First-principles data

PET-OMat-S (machine-learned potential) run on Mn2LaSi2 (space group I4/mmm) finished: mean atomic volume = 17.1 Å3/atom; vs experiment: volume = 17.96 Å³/atom (diffraction)
PET-OMat-S (machine-learned potential) run on CdAg2GeSe3Te (space group Cm), +0.8% biaxial strain in the (010) plane finished: mean atomic volume = 28.9 Å3/atom
r²SCAN+SOC run on Ir3In2Al (space group P4/mmm), +3.6% biaxial strain in the (001) plane finished: mean atomic volume = 16.0 Å3/atom
DFT-r2SCAN run on Ca2CdZn3Se6 (space group P3m1) finished: mean atomic volume = 27.5 Å3/atom
PET-MAD-S 1.6+D3(BJ) (machine-learned potential) run on 1T-HfS2 (space group P-3m1) finished: mean atomic volume = 22.4 Å3/atom
DFT-r2SCAN run on ordered Al0.5In0.5N (space group Pmc21) finished: mean atomic volume = 12.8 Å3/atom
r²SCAN+rVV10 run on Ba3Sc4O9 (space group R-3), +1.5% biaxial strain in the (11-20) plane finished: mean atomic volume = 14.6 Å3/atom
DFT-PBEsol run on Mg2Sn2GeO8 (space group C2) finished: mean atomic volume = 11.8 Å3/atom
DFT-r2SCAN run on Al2ScN3 (space group I-4m2), -2.25% uniaxial strain along [100] finished: mean atomic volume = 11.6 Å3/atom
DFT-PBEsol run on CdLiKSe2 (space group I-4m2) finished: mean atomic volume = 25.1 Å3/atom
DFT-r2SCAN run on Hf3ZrAu4Al4 (space group Imm2) finished: mean atomic volume = 18.1 Å3/atom
SevenNet-0 (machine-learned potential) run on In3ScO6 (space group R3) finished: mean atomic volume = 13.0 Å3/atom
HSEsol run on Ga4Al3N3Sb4 (space group R3m) finished: mean atomic volume = 19.9 Å3/atom
DFT-HSE06 run on AlIn2PSb2 (space group Cm), at 2 GPa finished: mean atomic volume = 28.7 Å3/atom
DFT-PBEsol run on Ir5Mo (space group Cmmm), at 12 GPa finished: mean atomic volume = 13.8 Å3/atom
DFT-HSE06 run on Heusler GaMnCo2 (remark: doubtful) finished: mean atomic volume = 13.6 Å3/atom
DFT-r2SCAN run on Fe6BGe2 (space group P-62m) finished: mean atomic volume = 11.4 Å3/atom
DFT-r2SCAN run on Ba2AuCuAs2 (space group Amm2) finished: mean atomic volume = 26.5 Å3/atom
GAM run on PdFe2Nb2Ti (space group I4mm) finished: mean atomic volume = 14.6 Å3/atom
DFT-r2SCAN run on fluorite-type barium fluoride, started as fluorite finished: mean atomic volume = 19.8 Å3/atom; vs experiment: volume = 19.86 Å³/atom (diffraction)
DFT (LDA) run on MgPbAsP (space group I212121) finished: mean atomic volume = 26.5 Å3/atom
DFT-HSE06 run on ordered Sc0.25Ga0.5Al0.25N (space group Cmmm), +1% biaxial strain in the (010) plane finished: mean atomic volume = 9.7 Å3/atom
vdW-DF2 run on Pt3TeS3Se2 (space group P3m1) finished: mean atomic volume = 23.5 Å3/atom
PET-OMAD-S (machine-learned potential) run on Ge2Si (space group I-4m2) finished: mean atomic volume = 21.7 Å3/atom